First-principles data

r2SCAN+D3(BJ) run on BiAsSe [C2/m, monoclinic], at 2 GPa finished: wavenumber of the lowest-lying optical phonon at the Brillouin zone centre (negative if imaginary) = -44.23 cm⁻¹
MS0 run on cobalt titanium nickel nitride (CoTiNi2N) [P4/mmm, tetragonal], on the lattice of CoPtNi2N finished: D(E) averaged from about 0.4 eV below to about 0.4 eV above EF = 0.608 states/eV per atom, spin polarization near the Fermi level = 31.65 %, max. atomic spin moment ms = 1.359 μ_B
DFT-r2SCAN run on barium strontium aluminum arsenide (Ba2SrAl2As4) [C2/m, monoclinic] finished: mean Sr-site bond distance (CN = 10) = 3.322 angstrom
DFT-r2SCAN run on KC4N3 [P-1] finished: volume per atom = 17.9 Å³/atom
BLYP run on Zn4HgSTe4 [R3m] (remark: doubtful: it includes the strain energy of another functional's geometry) finished: ΔEf = -0.43 eV per atom
DFT (LDA) run on lanthanum rhodium nickel phosphide (LaRhNiP2) [I-4m2, tetragonal] finished: ΔEf = -1.08 eV per atom
DFT-r2SCAN run on Ga5P3Sb2 [Imm2, orthorhombic], on the lattice of In5P3Sb2 finished: average nearest-neighbour interatomic distance = 2.570 angstrom, mean Ga-site bond distance (CN = 4) = 2.671 angstrom
DFT-r2SCAN run on cadmium magnesium selenide (CdMg3Se4) [R-3m, rhombohedral] finished: static relative permittivity = 20.9
DFT-r2SCAN run on HfS2 (hafnium disulfide) [Pbca, orthorhombic] (remark: without LO-TO splitting) finished: highest phonon wavenumber at q = 0 (without LO–TO splitting) = 398 cm⁻¹ [experiment: HfS2 (P-3m1): highest zone-centre phonon = 338 cm⁻¹ (Raman at room temperature)]
vdW-DF3-opt1 run on scandium rhodium boride (Sc2Rh6B) [Fm-3m, cubic], on the lattice of Ti2Rh6B finished: D(E) averaged from about 0.2 eV below to about 0.2 eV above EF = 0.569 states/eV per atom
PET-MAD-S 1.6 (machine-learned potential) run on cadmium zinc sulfide (CdZn3S4) [P-4m2, tetragonal] (remark: without LO-TO splitting) finished: highest phonon wavenumber at q = 0 (without LO–TO splitting) = 326 cm⁻¹
HISS run on intermetallic YCu4Ag [F-43m, cubic] (remark: without LO-TO splitting) finished: highest phonon wavenumber at q = 0 (without LO–TO splitting) = 259 cm⁻¹
evGW@r2SCAN run on NaLiAu2F8 [C2/m], +3.6% biaxial strain in the (001) plane, other dimensions held finished: calculated band-gap energy = 8.20 eV
DFT-HSE06 run on Yb2ScInO [P4/mmm] finished: ΔEf = -1.40 eV per atom
DFT-HSE06 run on CdZnS2 [Pmn21], on the lattice of CdZnSe2 finished: calculated band-gap energy = 2.13 eV
DFT-PBEsol run on Heusler MnCo2Sn finished: net spin moment = 1.25 μB per atom [experiment: saturation moment per atom = 1.27 μB (saturation magnetisation)]
DFT-r2SCAN run on intermetallic ScPtPdIn [F-43m, cubic], -3.6% biaxial strain in the (111) plane finished: D(E) averaged from about 0.2 eV below to about 0.2 eV above EF = 0.437 states/eV per atom, average vF = 7.101 10⁵ m/s, strain energy per atom = 38.80 meV per atom, avg. in-plane stress (+ = tension) = -10.04 GPa
DFT-r2SCAN run on barium calcium ruthenium selenide (Ba2CaRuSe6) [I4/m, tetragonal] finished: θD from elastic constants = 223.4 K
GFN1-xTB (tight binding) run on tungsten molybdenum sulfide (WMoS4) [P-6m2, hexagonal], +4.5% biaxial strain in the (0001) plane (remark: doubtful: it relaxed to a cell whose proportions differ from the given one's by over 8%) finished: strain energy per atom = 43.23 meV per atom, avg. in-plane stress (+ = tension) = 8.279 GPa
rMS-RPBEl run on intermetallic MoRu3Co2 [P-6m2, hexagonal] finished: ΔEf = 0.17 eV per atom
DFT-HSE06 run on hafnium tin platinum selenide (HfSnPt2Se8) [P2/m, monoclinic] (remark: doubtful: it includes the strain energy of another functional's geometry) finished: ΔEf = -0.68 eV per atom
DFT-PBEsol run on calcium lead hafnium oxide (CaPbHf2O6) [Imm2, orthorhombic], +3% biaxial strain in the (100) plane finished: avg. in-plane stress (+ = tension) = 8.730 GPa
mBEEF run on intermetallic Sc6NiRu2Ir3 [C2/m, monoclinic], +3% uniaxial strain along [010] finished: volume per atom = 16.5 Å³/atom
DFT-r2SCAN run on intermetallic CaAg2In [Fm-3m, cubic], at 4.5 GPa finished: cell parameter a = 6.859 angstrom, mass per unit volume = 7.629 g/cm3, average nearest-neighbour interatomic distance = 2.970 angstrom, minimum distance from Ag to its nearest neighbors = 2.970 angstrom, longest center-to-vertex distance in the Ag coordination polyhedron = 2.970 angstrom, ΔV/V0 = -6.048 %